First-principles data

WC predicts that TiNb$_2$CN$_2$ (P-3m1, no. 164) has a volume per atom of 10.4 Å^3/atom.

PBEsol gives ordered LiCl$_{0.5}$Br$_{0.5}$ (R-3m, no. 166) a volume per atom of 18.0 Å^3/atom.

r²SCANh predicts that Cd$_2$OS (P3m1, no. 156) (at 1.5 GPa) has a volume per atom of 20.0 Å^3/atom.

mBEEF gives NaIrS$_2$ (P-3m1, no. 164) a volume per atom of 17.5 Å^3/atom.

PBEsol predicts that rhombohedral CdSnO$_3$ has a volume per atom of 13.0 Å^3/atom.

PBEsol gives ordered Mg$_{0.25}$Cd$_{0.75}$S$_{0.5}$Se$_{0.5}$ (R3m, no. 160) a volume per atom of 25.8 Å^3/atom.

r²SCAN+SOC gives ordered Ga$_{0.8}$Al$_{0.2}$Sb$_{0.8}$As$_{0.2}$ (I-4m2, no. 119) a volume per atom of 27.7 Å^3/atom.

PET-OMAD-S (machine-learned potential) gives LaY2InN (P4/mmm) a volume per atom of 23.3 Å^3/atom.

PBEsol gives SrFeIrP$_2$ (I-4m2, no. 119) a volume per atom of 17.2 Å^3/atom.

HSE06 predicts that MgNiO2 (Pmmm) (-4.5% uniaxial strain along [001]) has a volume per atom of 8.9 Å^3/atom.

HISS gives Mg$_3$Nb$_2$O$_8$ (C2/m, no. 12) (-3% axial strain in the [001] direction) a volume per atom of 11.5 Å^3/atom.

r2SCAN gives La3CuGe3 (Imm2) a volume per atom of 25.0 Å^3/atom.

PBEsol gives ScGaAlN$_3$ (Imm2, no. 44) (biaxially strained by -3% in the (001) plane) a volume per atom of 9.3 Å^3/atom.

HSE06 gives ordered Mg$_{0.25}$Cd$_{0.75}$Se$_{0.25}$Te$_{0.75}$ (R3m, no. 160) a volume per atom of 33.1 Å^3/atom.

When unstrained ZrSiO4 (I41/a) is measured, the volume is 9.81 Å³/atom (diffraction). HSE06 predicts that reidite (ZrSiO4) (I41/a) (+0.8% biaxial strain in the (001) plane) has a volume per atom of 9.9 Å^3/atom.

LDA predicts that Bi$_2$SSe$_2$ (C2/m, no. 12) has a volume per atom of 26.9 Å^3/atom.